{"formula": "Li2KAsO4", "sg": "I-42m", "xc": "hybrid DFT (HSE06)", "theoretical bandgap [eV]": 6.14}
{"formula": "NiPdCoRu", "sg": "Pmmm", "case": "-3% biaxial strain in the (001) plane", "xc": "DFT (PBE)", "theoretical bandgap [eV]": 0.00}
{"formula": "PtSmSi3", "sg": "I4mm", "case": "-1.5% biaxial strain in the (001) plane", "xc": "DFT (PBE)", "strain along the (001) plane normal [%]": 1.352}
{"formula": "Li6NBr3", "sg": "I4/m", "case": "-4.5% uniaxial strain along [100]", "xc": "DFT (PBE)", "E(ε) − E(0) [meV per atom]": 3.883, "tension-positive uniaxial stress [GPa]": -1.440}
{"formula": "ErSi2", "sg": "P6/mmm", "case": "-1% uniaxial strain along [0001]", "xc": "MACE-MPA-0 (machine-learned potential)", "average volume per atom [A^3/atom]": 18.7}
{"formula": "Sn2SSe", "sg": "Pmn2_1", "case": "at 4 GPa", "xc": "rVV10", "average volume per atom [A^3/atom]": 24.8}
{"formula": "TaAlBa2O6", "sg": "P4/mmm", "xc": "DFT (r2SCAN)", "remark": "doubtful", "hole effective mass mh* harmonically averaged over directions [m₀]": 1.449}
{"formula": "GeTiO4", "sg": "Cmmm", "case": "on the lattice of GeSiO4", "xc": "DFT (PBE)", "ε(0)": 30.0}
{"formula": "SrKCO3F", "sg": "P-6m2", "xc": "DFT (r2SCAN)", "effective mass of electrons [m₀]": 0.61}
{"formula": "AlGa5As6", "sg": "Cm", "xc": "DFT (PBE)", "theoretical Eg (direct) [eV]": 0.355}
{"formula": "ScB3N4", "sg": "Imm2", "case": "at 3 GPa", "xc": "mBJ", "remark": "doubtful", "hole effective mass mh* harmonically averaged over directions [m₀]": 0.886}
{"formula": "Ta2Nb2MoC5", "sg": "Imm2", "xc": "DFT (PBEsol)", "density of electronic states g(E) within roughly 0.2 eV on either side of the Fermi level [states/eV per atom]": 0.429}
{"formula": "Ga5N4As", "sg": "I-4m2", "xc": "GFN1-xTB (tight binding)", "bulk modulus B [GPa]": 85}
{"formula": "GeBi4Te7", "sg": "P-3m1", "case": "+3.6% uniaxial strain along [11-20]", "xc": "HSE06@PBE", "remark": "doubtful: the step to a band edge, which was taken from another method's bands, may not hold here", "theoretical Eg (direct) [eV]": 0.472, "experiment": "unstrained GeBi4Te7 (P-3m1): band gap 0.21 eV (powder, temperature dependence of resistivity in the intrinsic region)"}
{"formula": "Zr3HfO8", "sg": "P-4m2", "case": "-0.8% biaxial strain in the (001) plane", "xc": "DFT (PBEsol)", "E(ε) − E(0) [meV per atom]": 2.741, "mean in-plane normal stress in the tension-positive convention [GPa]": -4.763}
{"formula": "CuAl", "sg": "R-3m", "xc": "MS2", "density of electronic states g(E) within roughly 0.2 eV on either side of the Fermi level [states/eV per atom]": 0.346}